First-principles data

With r2SCAN, we obtain for K substituting for Rb in Cs3RbCu2As2 [Pm] (1 in 4) a substitution energy of 0.00 eV. With HSE06, we obtain for Cd3Zn2Se3TeS [Cm] a volume of 26.8 Å³ per atom. With LDA, we obtain for the (11-20) surface of ZrNiSi [P63mc] (8.0 Å film) (remark: doubtful: it includes the strain energy of another functional's geometry) a surface energy of 2.64 J/m². Calculations on TiMn7In [Imm2] with MACE-MPA-0 (machine-learned potential) (remark: doubtful: it relaxed to a cell whose proportions differ from the given one's by over 8%) yield a bulk modulus of 128 GPa. Calculations on Pd4Ge (100) [#65] (6.0 Å thick) with r2SCAN (remark: doubtful) yield a density of states within about 0.2 eV of the Fermi level of 0.472 states/eV per atom. Calculations on Zn3SbI3 [#6] with HSE06 yield a computed widest gap near the Fermi level of 1.830 eV and a computed gap between filled and empty levels of 1.830 eV. Calculations on the point defect S_{O} (next to 1 Ti) in tetragonal BaTiO3 (8.33% S-doped) with evGW0@r2SCAN yield a computed widest gap near the Fermi level of 3.598 eV and a computed gap between filled and empty levels of 3.598 eV. Experimentally, undoped BaTiO3 (perovskite, P4mm) has a band gap of 3.3 eV (approximate). Calculations on the point defect Be_{Mg} in cubic MgO2 (site fraction 1/16) with OFR2 yield a substitution energy of 1.52 eV. With SevenNet-l3i5 (machine-learned potential), we obtain for the (010) surface of Li2Ba2ThS5 [C2/m] (8.4 Å film) a surface energy of 0.60 J/m². Calculations on the point defect F_{O} in Sr2FeTaO6 [#225] (site fraction 1/24) with r2SCANh (remark: not the ground state; doubtful: the cell isn't fully relaxed) yield a computed widest gap near the Fermi level of 1.933 eV, a computed gap between filled and empty levels of 0.000 eV, a net spin moment of the cell of 19 μB and a largest spin moment on one atom of 4.067 μB. As measured, Sr2FeTaO6 (alloy, Pnma) has a band gap of 2.08 eV (nanostructure, diffuse reflectance). With SG4, we obtain for NbW4Mo (100) [#12] (3.9 Å thick) a work function of 4.26 eV. Calculations on RbCrCl3 (110) [#15] (12.0 Å thick) with vdW-DF2 (remark: not the ground state) yield a net moment of 0.80 μB per atom. Calculations on the (010) surface of Sc2GaAlN4 [C2/m] (6.1 Å film) with HISS yield a computed band gap of 3.05 eV. Calculations on the point defect Ga_{Zn} (site 1 of 3) in Cd3Zn3STe5 [#1] (site fraction 1/6) with r2SCAN yield a lattice constant a of 4.419 Å, a lattice constant b of 7.223 Å, a lattice constant c of 11.63 Å, a mean distance from the doped site to its 4 nearest neighbours of 2.725 Å and a change in volume per atom of 1.221 %. Calculations on W substituting for Ti (site 1 of 5) in Ti5Ta3N4 [P4mm] (1 in 20) with BEEF-vdW yield a substitution energy of 0.28 eV. With r2SCAN, we obtain for Pt6Pd5Ga [#71] a lattice constant a of 3.896 Å, a lattice constant b of 7.875 Å, a lattice constant c of 11.75 Å, a density of 16.32 g/cm³, a mean distance to the nearest neighbour of 2.742 Å and a shortest distance between two atoms of 2.725 Å. With PBEsol, we obtain for the point defect Sr_{Sn}× in Sr2Zn6Sn3 [#157] (supercell size: 33 atoms) a mean outward shift of the defect site's first shell of neighbours of 0.161 Å and a largest shift of a host atom of 2.137 Å. Calculations on Au3In3Sn2 [#25] with WC yield a density of states within about 0.2 eV of the Fermi level of 0.404 states/eV per atom. Calculations on Zr2ZnSi (010) [#38] (5.7 Å thick) with r2SCAN yield a density of states within about 0.2 eV of the Fermi level of 0.942 states/eV per atom. Calculations on In2SbSe [#123] with PBEsol yield a volume of 25.8 Å³ per atom. With HSE06+D3, we obtain for a 2D sheet of ZrTeS4 [#12] (5L) an electron affinity of 4.59 eV. Calculations on AgCd2GaSe4 (100) [#121] (15.0 Å thick) with PBEsol yield an electron affinity of 5.09 eV. Calculations on SrIr2SnSb (100) [#129] (8.8 Å thick) with HSE06 yield a computed band gap of 0.00 eV. With PBEsol, we obtain for the (10-10) surface of LiF2H [R-3m] (5.2 Å film) an electron affinity of 2.11 eV.